According to DFT (PBEsol), Au4Ta (space group #139) (remark: without LO-TO splitting) has a highest zone-center phonon of 171 cm⁻¹.
At the HSEsol level, an isolated sheet of I2Se2Zr shows an electron affinity of 4.29 eV.
At the v2-sregTM level, Hf7N16Ti5 (space group #6) shows a hole mass (harmonic mean over directions) of 0.757 m_e.
At the hybrid DFT (HSE06) level, La2OSe2(110) surface (space group #36) (film 16.1 angstroms in thickness) (remark: doubtful: it includes the strain energy of another functional's geometry) shows a surface energy of 0.87 J/m².
At the SCAN+rVV10 level, Hf2NTaTi (space group #123) shows a density of states within about 0.4 eV of the Fermi level of 0.676 states/eV per atom.
According to r²SCAN+SOC, Au4In7Mg (space group #227) (two solute atoms far from each other) has a density of states within about 0.4 eV of the Fermi level of 0.304 states/eV per atom.
At the r²SCAN+SOC level, BiGe2Y2 (space group #127) shows a density of states within about 0.4 eV of the Fermi level of 0.515 states/eV per atom.
At the WC level, Cl substituting for I (ClI) in CsH2I (space group #59) (substituted fraction x = 1/8) (remark: doubtful: it includes the strain energy of another functional's geometry) shows a substitution energy of -0.61 eV.
According to hybrid DFT (HSE06), Al3N5Sc2 (space group #44) has a calculated widest gap near the Fermi level of 3.889 eV and a calculated gap between filled and empty levels of 3.889 eV.
At the SevenNet-l3i5+D3(BJ) (machine-learned potential) level, Ba5O8SrTi (space group #71) shows a bulk modulus of 76 GPa.
According to DFT (r2SCAN), GeHfNi(10-10) surface (space group #186) (film 3.5 angstroms in thickness) has a density of states within about 0.2 eV of the Fermi level of 1.356 states/eV per atom.
According to r²SCAN+D3(BJ), Pt substituting for Ta (PtTa) (13-fold site) in SeTa2 (space group #129) (substituted fraction x = 1/16) has a substitution energy of 0.00 eV.
At the DFT-LDA level, In2SSe2 (space group C2/m) shows a volume of 26.3 Å³ per atom.
According to hybrid DFT (HSE06), S substituting for O (SO) (5-fold site) in CsIO3 (space group #31) (substituted fraction x = 1/18) has a lattice constant a of 6.836 Å, a lattice constant b of 4.761 Å, a lattice constant c of 6.914 Å, a mean distance from the doped site to its nearest neighbour of 2.269 Å and a change in volume per atom of 5.738 %.
According to DFT (r2SCAN), CaMnOS(100) surface (space group #36) (film 7.5 angstroms in thickness) (remark: not the ground state) has a magnetic moment of 1.25 μB per atom.
In experiments on undoped O4SiZr (I41/amd), the band gap is 7.1 eV (estimate from synchrotron-excited luminescence spectra). At the DFT (r2SCAN) level, Sb substituting for Si (SbSi) in zircon (O4SiZr) (substituted fraction x = 1/6) shows a calculated widest gap near the Fermi level of 2.713 eV and a calculated gap between filled and empty levels of 0.088 eV.
At the DFT (r2SCAN) level, BaCdO2(001) surface (space group #62) (film 17.9 angstroms in thickness) shows a calculated band gap of 1.66 eV.
At the PET-OMat-S (machine-learned potential) level, Sc5Sb4Se (space group I4/m) shows a formation energy of -1.07 eV per atom.
According to TASK, Tl substituting for Sn (TlSn) in Cl3RbSn (space group #148) (with 25% thallium) has a net spin moment of the cell of 1.013 μB and a largest spin moment on one atom of 0.324 μB.
At the DFT (r2SCAN) level, Ga substituting for Zn (GaZn) (site 3 of 3) in CdTe6Zn5 (space group #146) (substituted fraction x = 1/20) shows a lattice constant a of 7.574 Å, a lattice constant c of 21.66 Å, a mean distance from the doped site to its 4 nearest neighbours of 2.764 Å and a change in volume per atom of 0.922 %.
According to DFT (PBEsol), AgCuHfIn(110) surface (space group #216) (film 9.2 angstroms in thickness) has a surface energy of 1.45 J/m².
At the r²SCAN+rVV10 level, AlHf6In (space group #123) shows a density of states within about 0.4 eV of the Fermi level of 0.775 states/eV per atom.
According to DFT (r2SCAN), BFe2Ni(100) surface (space group #62) (film 7.9 angstroms in thickness) has a magnetic moment of 1.33 μB per atom.
At the DFT (PBEsol) level, CdTe5Zn4(010) surface (space group #8) (film 8.7 angstroms in thickness) shows an electron affinity of 3.46 eV.